DFT results

Compound; Space group; Case; Functional; Result; lab value
Ba2NF; P-3m1; under biaxial strain of +4.5% in the (0001) plane; DFT (PBE); "length of lattice vector a 4.092 Å; c-axis lattice parameter 6.866 Å; ρ 5.130 g/cm³; mean NN distance 2.866 Å; distance from fluorine to the closest atom in its first coordination shell 3.042 Å; first-shell F bond distance (max.) 3.042 Å"; -
face-centered cubic cobalt; -; -; DFT (PBE); "length of lattice vector a 3.518 Å; ρ 8.990 g/cm³; mean NN distance 2.488 Å; distance from cobalt to the closest atom in its first coordination shell 2.488 Å; first-shell Co bond distance (max.) 2.488 Å"; a = 3.545 Å (fcc, bulk), density = 8.8 g/cm³ (fcc, 298 K)
Ta2SiS2; R-3m; -; PBE+D3(BJ); "length of lattice vector a 3.503 Å; c-axis lattice parameter 25.66 Å; ρ 8.295 g/cm³; mean NN distance 2.500 Å; distance from tantalum to the closest atom in its first coordination shell 2.493 Å; first-shell Ta bond distance (max.) 2.510 Å"; -
Hf3Nb2C5; R-3m; under biaxial strain of +0.8% in the (0001) plane; DFT-LDA; "length of lattice vector a 3.220 Å; c-axis lattice parameter 38.92 Å; ρ 11.13 g/cm³; mean NN distance 2.260 Å; distance from niobium to the closest atom in its first coordination shell 2.232 Å; first-shell Nb bond distance (max.) 2.252 Å"; -
ordered GaP0.5Sb0.5; R3m; at p = 8 GPa; r2SCAN meta-GGA; "length of lattice vector a 3.959 Å; c-axis lattice parameter 19.56 Å; ρ 5.482 g/cm³; mean NN distance 2.364 Å; average Ga-site bond length (4 nearest neighbors) 2.435 Å"; -
Sc2AlN3; C2/m; -1.5% [100] uniaxial strain; DFT (PBEsol); "length of lattice vector a 15.71 Å; b 3.079 Å; c-axis lattice parameter 5.367 Å; ρ 4.294 g/cm³; mean NN distance 2.123 Å; distance from nitrogen to the closest atom in its first coordination shell 2.076 Å"; -
Ag2In; Cm; under biaxial strain of +1.2% in the (001) plane; r2SCAN meta-GGA; "length of lattice vector a 14.64 Å; b 3.190 Å; c-axis lattice parameter 4.976 Å; ρ 9.495 g/cm³; mean NN distance 2.926 Å; distance from indium to the closest atom in its first coordination shell 2.913 Å"; -
InScO3; P63/mmc; -; DFT (PBEsol); "length of lattice vector a 3.423 Å; c-axis lattice parameter 12.50 Å; ρ 5.440 g/cm³; mean NN distance 2.077 Å; distance from scandium to the closest atom in its first coordination shell 1.976 Å; first-shell Sc bond distance (max.) 2.105 Å"; -
TiCrWN3; P3m1; at p = 6 GPa; DFT (PBEsol); "length of lattice vector a 2.927 Å; c-axis lattice parameter 7.348 Å; ρ 9.921 g/cm³; mean NN distance 2.057 Å; average W-site bond length (6 nearest neighbors) 2.148 Å"; -
m-hafnium oxide; -; -1% [010] uniaxial strain; DFT (PBE); "length of lattice vector a 5.184 Å; b 5.156 Å; c-axis lattice parameter 5.370 Å; ρ 9.884 g/cm³; mean NN distance 2.083 Å; distance from oxygen to the closest atom in its first coordination shell 2.048 Å"; "HfO2 (P21/c): a = 5.117, b = 5.175, c = 5.291 Å (on the paper's own axes); unstrained HfO2 (monoclinic, baddeleyite type, P21/c): density = 10.108 g/cm³ (298 K, X-ray density)"
Ca3HoMn4O12; Pm; -; PBE+U; "length of lattice vector a 5.327 Å; b 7.563 Å; c-axis lattice parameter 5.461 Å; conventional unit cell angle β 90.30 deg"; -
ZrNb3C4; R-3m; -1.5% biaxial strain in the (0001) plane; DFT (PBE); "length of lattice vector a 3.158 Å; c-axis lattice parameter 31.75 Å; ρ 7.591 g/cm³; mean NN distance 2.243 Å; distance from niobium to the closest atom in its first coordination shell 2.232 Å; first-shell Nb bond distance (max.) 2.237 Å"; -
HfZrN2; C2/m; -1.2% uniaxial strain along [010]; DFT (PBE); "length of lattice vector a 10.57 Å; b 3.246 Å; c-axis lattice parameter 5.623 Å; ρ 10.40 g/cm³; mean NN distance 2.261 Å; distance from zirconium to the closest atom in its first coordination shell 2.281 Å"; -
Ta2Nb2AsP3; C2; -; DFT (PBEsol); "length of lattice vector a 4.735 Å; b 11.36 Å; c-axis lattice parameter 4.734 Å; ρ 9.330 g/cm³; mean NN distance 2.523 Å; conventional unit cell angle β 90.23 deg"; -
InCoO3; P63/mmc; -; DFT (PBE); "length of lattice vector a 3.324 Å; c-axis lattice parameter 11.97 Å; ρ 6.430 g/cm³; mean NN distance 1.976 Å"; -
CdMg2ZnS3Se; Cm; under biaxial strain of -1.2% in the (001) plane; r2SCAN meta-GGA; "length of lattice vector a 8.008 Å; b 7.999 Å; c-axis lattice parameter 5.768 Å; ρ 3.609 g/cm³; mean NN distance 2.413 Å; distance from sulfur to the closest atom in its first coordination shell 2.356 Å"; -